K2PdBr4 (space group No. 123), uniaxial [001] strain of +3%, laterally clamped / LDA / theoretical Eg (direct) 0.995 eV; vs experimental value: unstrained K2PdBr4 (P4/mmm): optical gap = 1.82 eV (single crystal, 8 K, optical absorption)
antifluorite Be2C, uniaxial [111] strain of +1.6%, laterally clamped / HSE06 / theoretical Eg (direct) 4.849 eV
wurtzite BP / HSE06@PBE / theoretical Eg (direct) 3.597 eV; vs experimental value: BP (F-43m): smallest direct gap = 4.25 eV (film, photo- and electroreflectance)
Ba2CuO2Cl (space group No. 166), +1% strain applied along the [0001] axis / GLLB-SC / theoretical Eg (direct) 5.046 eV
cubic ZnSe, -1% (001) biaxial strain / HSE06@PBE / theoretical Eg (direct) 2.401 eV; vs experimental value: unstrained ZnSe (F-43m): band gap = 2.6 eV (300 K)
AlBP2 (space group No. 160), +0.8% strain applied along the [0001] axis / HSE06@PBE / theoretical Eg (direct) 2.381 eV
Li2GeN2 (space group No. 139) / GW (G0W0@PBE) / theoretical Eg (direct) 3.716 eV
CaCN2 (space group No. 166), P = 20 GPa / HSE06@PBE / theoretical Eg (direct) 5.344 eV
InBN2 (space group No. 115) / PBE / theoretical Eg (direct) 0.818 eV
fluorite-type SrBr2 / PBE0@PBE / theoretical Eg (direct) 6.403 eV
CaF2 (space group No. 225), +1% (111) biaxial strain / GW (G0W0@PBE) / theoretical Eg (direct) 10.84 eV; vs experimental value: unstrained CaF2 (Fm-3m): smallest direct gap = 12.1 eV (far-UV reflectance)
Ga2AlSb3 (space group No. 119) / HSE06@PBE / theoretical Eg (direct) 0.995 eV